First-principles data

1. AlGaInN3 (space group Imm2), under biaxial strain of +3.6% in the (001) plane: DFT (PBEsol) maximum first-shell bond length around nitrogen 2.149 angstrom, strain perpendicular to the (001) plane -4.584 %
2. O6SnSr2Ti (space group P4/mmm), under 2 GPa: vdW-DF-C09 (remark: doubtful) hole effective mass mh* harmonically averaged over directions 1.237 m_e
3. tetragonal platinum(II) sulfide, under biaxial strain of +1% in the (100) plane: PET-OMAD-S (machine-learned potential) strain energy 2.901 meV atom⁻¹, mean biaxial stress (tension positive) 2.463 GPa
4. GeSiSn (space group Cm), (001) biaxial strain, ε∥ = +1.6%, ε⊥ = 0: MACE-MPA-0 (machine-learned potential) strain energy 5.143 meV atom⁻¹, mean biaxial stress (tension positive) 1.890 GPa
5. B5N8Sc3 (space group P3m1): PBE+D3(BJ) volume 9.9 Å³ per atom
6. CSi9 (space group I-4): GFN1-xTB (tight binding) polycrystalline shear wave velocity 4.890 km s⁻¹, Debye temperature ΘD from the average sound velocity 604.8 K
7. h-boron nitride (space group P63/mmc): rVV10 volume 9.1 Å³ per atom [observed: volume = 9.04 Å³/atom (diffraction)]
8. ordered HfVGe0.5Si0.5 (space group P4mm): optB88-vdW N(E) within ~0.2 eV of EF 0.441 states/eV per atom
9. PtMoSe4 (space group P-3m1): GFN1-xTB (tight binding) (remark: doubtful: it relaxed to a cell whose proportions differ from the given one's by over 8%) volume 19.3 Å³ per atom
10. cubic lead titanate (space group Pm-3m): DFT (PBEsol) hole effective mass mh* harmonically averaged over directions 0.414 m_e
11. Cu4In3Sn (space group Pmm2): MACE-MPA-0 (machine-learned potential) Voigt–Reuss–Hill shear modulus 17.72 GPa, Hill Young's modulus EH 48.77 GPa, νH 0.376, polycrystalline longitudinal sound velocity 3.316 km s⁻¹, polycrystalline shear wave velocity 1.477 km s⁻¹, Debye temperature ΘD from the average sound velocity 188.2 K
12. In2AsBr (space group P-6m2): rev-vdW-DF2 volume 37.3 Å³ per atom
13. GeO7SiY2 (space group Cm): r2SCAN meta-GGA (remark: doubtful) hole effective mass mh* harmonically averaged over directions 3.106 m_e
14. Hf2Sn2S7Se (space group Cm), -1% biaxial strain in the (001) plane: DFT (PBEsol) lattice parameter along the a axis 12.58 angstrom, b 7.178 angstrom, lattice parameter c 7.287 angstrom, calculated density 5.465 g/cm³, average nearest-neighbor distance 2.533 angstrom, shortest Se nearest-neighbour distance 2.669 angstrom
15. ordered Cd0.5Zn0.5Se0.5Te0.5 (space group Pmm2): PET-OMat-S (machine-learned potential) enthalpy of formation -0.54 eV atom⁻¹
16. TeSbBr (space group P-6m2): DFT (PBE) theoretical bandgap energy 0.00 eV
17. H4ScNF4 (space group I4/mcm): PBE+D3(BJ) calculated density 2.255 g/cm³, average nearest-neighbor distance 1.520 angstrom, lattice parameter along the a axis 5.521 angstrom, lattice parameter c 13.43 angstrom, mean bond length between the Sc site and its 6 nearest neighbours 2.020 angstrom
18. Hf2Se3Te3Ti, free-standing 2D crystal: DFT (PBEsol) workfunction 4.95 eV
19. anti-CdCl2-type Cs2O (space group R-3m), -3.6% biaxial strain in the (0001) plane: WC electron effective mass m* 0.36 m_e
20. ordered Ga0.5Al0.5Sb (space group R3m): DFT (PBEsol) (remark: without LO-TO splitting) top zone-centre optical mode 317 1/cm
21. CoPW (space group Pnma), (001) biaxial strain, ε∥ = +1%, ε⊥ = 0: DFT (PBE) strain energy 4.416 meV atom⁻¹, mean biaxial stress (tension positive) 5.754 GPa
22. BrGdS (space group P21/c): PBE+U volume 27.4 Å³ per atom
23. C4Ta3Zr3 (space group P3m1): DFT (PBEsol) calculated density 10.17 g/cm³, average nearest-neighbor distance 2.202 angstrom, lattice parameter along the a axis 3.198 angstrom, lattice parameter c 15.95 angstrom, d_avg (Ta site to first-shell neighbours) 2.198 angstrom
24. VSnS4 (space group P3m1): DFT-LDA (remark: doubtful: it includes the strain energy of another functional's geometry) enthalpy of formation -0.69 eV atom⁻¹
25. ScHO2 (space group Cmc21), at 2 GPa: r2SCAN+rVV10 electron effective mass m* 1.65 m_e
26. LiFePO4 (space group Fdd2), spins ferromagnetic: LAK maximum local spin moment 3.676 Bohr magnetons [observed: LiFePO4 (olivine, Pnma): ordered moment = 3.8 μB (for Fe, neutron diffraction)]
27. KLaAl2Ge2 (space group Pmm2): PET-MAD-S 1.6 (machine-learned potential) volume 25.1 Å³ per atom
28. Ge3N8Zr3 (space group R3): PET-OMat-S (machine-learned potential) lowest zone-center optical phonon frequency (negative if imaginary) 74.94 1/cm
29. In2GaSe3, sheet, +1% uniaxial strain along a shortest lattice vector: HSE06@PBE theoretical Eg (direct) 2.469 eV
30. bcc titanium: RPBE (remark: doubtful: it includes the strain energy of another functional's geometry) energy with respect to the hexagonal close-packed structure 119.5 meV atom⁻¹
31. ordered Hf0.2Ti0.8Se2 (space group P-3m1): PW91 N(E) within ~0.4 eV of EF 0.295 states/eV per atom
32. B2 AuLu: PET-MAD-S 1.6 (machine-learned potential) bulk modulus 95 GPa